Computed values

* Mn2CoAl in F-43m, +1.5% shear strain between [110] and [001]: r²SCAN (remark: without LO-TO splitting) highest-frequency Γ mode without LO–TO splitting 345 1/cm
* LaAlO3 in Imma: r²SCAN+D3(BJ)-ATM (remark: without LO-TO splitting) highest-frequency Γ mode without LO–TO splitting 776 1/cm
* Zn3Mg2S3Se2 in R3m: GGA-PBEsol (remark: without LO-TO splitting) highest-frequency Γ mode without LO–TO splitting 394 1/cm
* Hg2SeTe in I-42d: PET-OMat-S (machine-learned potential) (remark: without LO-TO splitting) highest-frequency Γ mode without LO–TO splitting 149 1/cm
* Zn2MgBeS4 in P-42m, under biaxial strain of -1% in the (100) plane: r²SCAN (remark: without LO-TO splitting) highest-frequency Γ mode without LO–TO splitting 492 1/cm
* CsBrF2 in R-3m, under biaxial strain of +1.5% in the (0001) plane: r²SCAN (remark: without LO-TO splitting) highest-frequency Γ mode without LO–TO splitting 451 1/cm
* Ta3CuZn2 in P4/mmm: PET-OMat-S (machine-learned potential) (remark: without LO-TO splitting) highest-frequency Γ mode without LO–TO splitting 219 1/cm
* ZnInAsS in R3m: GGA-PBEsol (remark: without LO-TO splitting) highest-frequency Γ mode without LO–TO splitting 277 1/cm
* HgSO4 (mercury(II) sulfate) in Pmn21: GGA-PBEsol (remark: without LO-TO splitting) highest-frequency Γ mode without LO–TO splitting 1082 1/cm
* LaLuO3 (lanthanum lutetium oxide) in Pnma, +2% (001) biaxial strain, out-of-plane dimension fixed: GGA-PBEsol (remark: without LO-TO splitting) highest-frequency Γ mode without LO–TO splitting 589 1/cm
* GaGeAs in R-3m, cell parameters taken from GaGeSb: MACE-MPA-0 (machine-learned potential) (remark: without LO-TO splitting) highest-frequency Γ mode without LO–TO splitting 216 1/cm
* InNi3 in Pm-3m, uniaxial [001] strain of +2.4%: HSE (remark: without LO-TO splitting) highest-frequency Γ mode without LO–TO splitting 252 1/cm
* L12 TaRh3 in Pm-3m, -3.6% uniaxial strain along [110], other dimensions held: r²SCAN (remark: without LO-TO splitting) highest-frequency Γ mode without LO–TO splitting 274 1/cm
* Ag2AuCo in R3m, cell parameters taken from PtAuAg2: r²SCAN (remark: without LO-TO splitting) highest-frequency Γ mode without LO–TO splitting 191 1/cm
* Ge2BiSbSe5 in Cm: SevenNet-0 (machine-learned potential) (remark: without LO-TO splitting) highest-frequency Γ mode without LO–TO splitting 175 1/cm
* SnZnAg2S2Te2 in Fmm2: GGA-PBEsol (remark: without LO-TO splitting) highest-frequency Γ mode without LO–TO splitting 278 1/cm
* Mg2SiO4 (dimagnesium silicate) in Cmc21, at a pressure of 5 GPa: r²SCAN (remark: without LO-TO splitting) highest-frequency Γ mode without LO–TO splitting 920 1/cm [experiment: Mg2SiO4 (spinel, Fd-3m) at ambient pressure: highest zone-centre phonon = 837 cm⁻¹ (powder, micro-Raman)]
* SbH (antimony monohydride) in Ama2: PET-OMat-S+D3(BJ) (machine-learned potential) (remark: without LO-TO splitting) highest-frequency Γ mode without LO–TO splitting 1799 1/cm
* L12 FePt3 in Pm-3m, +3% uniaxial strain along [110]: r²SCAN (remark: not the ground state; without LO-TO splitting) highest-frequency Γ mode without LO–TO splitting 188 1/cm
* Ag4Tl2KRbTe4 in C2/m: GGA-PBEsol (remark: without LO-TO splitting) highest-frequency Γ mode without LO–TO splitting 155 1/cm
* AgCsPo in P4/nmm, under biaxial strain of +2% in the (001) plane: HSE (remark: without LO-TO splitting) highest-frequency Γ mode without LO–TO splitting 82 1/cm
* Al2AgS3I in Cm: r²SCAN (remark: without LO-TO splitting) highest-frequency Γ mode without LO–TO splitting 463 1/cm
* SnCuPd2 in I4/mmm, under biaxial strain of -1.5% in the (010) plane: r²SCAN (remark: without LO-TO splitting) highest-frequency Γ mode without LO–TO splitting 193 1/cm
* AlGa2InSb2As2 in Cm, uniaxial [001] strain of -3%: r²SCAN (remark: without LO-TO splitting) highest-frequency Γ mode without LO–TO splitting 349 1/cm
* epsilon-SnAg3, uniaxial [010] strain of +1.5%: GGA-PBEsol (remark: without LO-TO splitting) highest-frequency Γ mode without LO–TO splitting 162 1/cm
* Zn4S2SeTe in Pm, +1.6% strain along [100], no Poisson relaxation: r²SCAN (remark: without LO-TO splitting) highest-frequency Γ mode without LO–TO splitting 301 1/cm
* RbK3Cl4 in Cmmm: r²SCAN+D4 (remark: without LO-TO splitting) highest-frequency Γ mode without LO–TO splitting 157 1/cm
* Ni2ZrCd in P4/mmm: r²SCAN (remark: without LO-TO splitting) highest-frequency Γ mode without LO–TO splitting 217 1/cm
* PbCd2S2Te in P3m1, cell parameters taken from Cd2HgS2Te: GGA-PBEsol (remark: without LO-TO splitting) highest-frequency Γ mode without LO–TO splitting 314 1/cm
* YAg2Zn2 in I4/mmm, +2.4% biaxial strain in the (110) plane, other dimensions held: r²SCAN (remark: without LO-TO splitting) highest-frequency Γ mode without LO–TO splitting 205 1/cm
* B-type scandium sesquioxide in C2/m: r²SCAN (remark: without LO-TO splitting) highest-frequency Γ mode without LO–TO splitting 686 1/cm [experiment: Sc2O3 (Ia-3): highest zone-centre phonon = 669 cm⁻¹ (powder, Raman)]
* MgCd2ZnTe4 in P-42m: GGA-PBEsol (remark: without LO-TO splitting) highest-frequency Γ mode without LO–TO splitting 253 1/cm